DFT results

PBE+D3(BJ) gives Ge1 Pt1 S2 Se2 (space group P3m1, No. 156) ((0001)-plane biaxial strain: +1.5%) a lattice constant a of 3.644 angstrom, a c of 21.14 angstrom, a density of 6.690 g/cm^3, a ⟨d$_{NN}$⟩ of 2.483 angstrom, a shortest Ge–neighbor distance in the first coordination shell of 2.489 angstrom and a longest Ge–neighbour distance in the first coordination sphere of 2.581 angstrom. PBE gives Cu1 K1 S3 Zr1 (space group Cmcm, No. 63) ((100)-plane biaxial strain: +1%) a ΔE vs. the undeformed cell of 1.200 meV per atom and an average of the two in-plane principal stresses (tension taken as positive) of 0.971 GPa. r²SCAN0 gives ordered Ge$_{0.5}$Sn$_{0.5}$O$_2$ (space group Cmmm, No. 65) a theoretical energy gap of 3.6 eV. PBE gives NiSi$_2$ (nickel disilicide) (space group Fm$\bar{3}$m, No. 225) a bulk modulus K of 145 GPa. rigid-ion Morse (force field) gives monoclinic zirconium oxide (space group P2$_1$/c, No. 14) a cell volume per atom of 12 Å^3/atom. As measured, it has a volume of 11.70 Å³/atom (diffraction). r2SCAN predicts that Re2 Ta1 Ti1 (space group P2/m, No. 10) ((001)-plane biaxial strain: -1%) has a mean density of states in a window of roughly ±0.2 eV centred on E$_F$ of 0.463 states/eV per atom. PET-OMat-S (machine-learned potential) predicts that Sc5Ga2N7 (space group R-3m) has a formation energy per atom of -1.4 eV per atom. optB88-vdW gives ordered Ta$_{0.8}$Nb$_{0.2}$C (space group R$\bar{3}$m, No. 166) a theoretical energy gap of 0.0 eV. PET-OMat-S+D3(BJ) (machine-learned potential) gives ordered SnS$_{0.75}$Se$_{1.25}$ (space group Cm, No. 8) (ordered, space group Cm, 46% unlike pairs) a formation energy per atom of -0.4 eV per atom. MACE-MPA-0 (machine-learned potential) predicts that Ag1 Al2 Cu1 Sc4 (space group P4/mmm, No. 123) ((001)-plane biaxial strain: +2%) has a ΔE vs. the undeformed cell of 4.725 meV per atom and an average of the two in-plane principal stresses (tension taken as positive) of 1.986 GPa. PBEsol predicts that Ga1 In2 P3 (space group P3m1, No. 156) (+0.75% uniaxial deformation along [0001]) has an average strain perpendicular to the loading direction of -0.172 %. MACE-MPA-0 (machine-learned potential) gives Hg1 In1 O4 Sn1 (space group Pmc2$_1$, No. 26) (remark: without LO-TO splitting) an ω$_{max}$(Γ) of 574 1/cm.